potarite (PdHg) in P4/mmm, Au substituting for Pd, 10% Au / DFT (r2SCAN) / lattice constant a 3.042 Å / lattice constant c 3.861 Å / mean distance from the doped site to its 12 nearest neighbours 2.958 Å / change in volume per atom 1.205 %
RuNb2Si2(100) in P4/mbm, 6.1 Å thick film / DFT-PBEsol / surface energy 2.79 J/m²
anatase-type ZrO2 / HSE06@PBE / theoretical smallest direct gap 6.095 eV [measured: ZrO2 (monoclinic, P21/c): smallest direct gap 5.3 eV (electron energy loss spectroscopy)]
ordered Cd0.25Hg0.75Se0.75Te0.25 in R3m, arsenic replacing tellurium, 1 in every 4 substituted / DFT (r2SCAN) / lattice constant a 8.812 Å / lattice constant c 10.83 Å / mean distance from the doped site to its 4 nearest neighbours 2.564 Å / change in volume per atom -1.611 %
ZrF4, neutral missing fluorine atom in a sheet, in the zirconium-rich limit, using a cell of 40 atoms / PET-OMat-S (machine-learned potential) / defect formation energy 0.11 eV
L21 AlCo2Ta, palladium replacing tantalum, 1 in every 8 substituted / DFT-PBEsol / substitution energy 0.89 eV
K2FrAs(110) in Fm-3m, 5.9 Å thick film / r2SCAN+D4 / theoretical band gap 0.16 eV
Ge3Sb2SeTe5 in Cm, neutral Cu interstitial, 33-atom cell / r2SCAN+rVV10 / density of states within about 0.4 eV of the Fermi level 0.350 states/eV per atom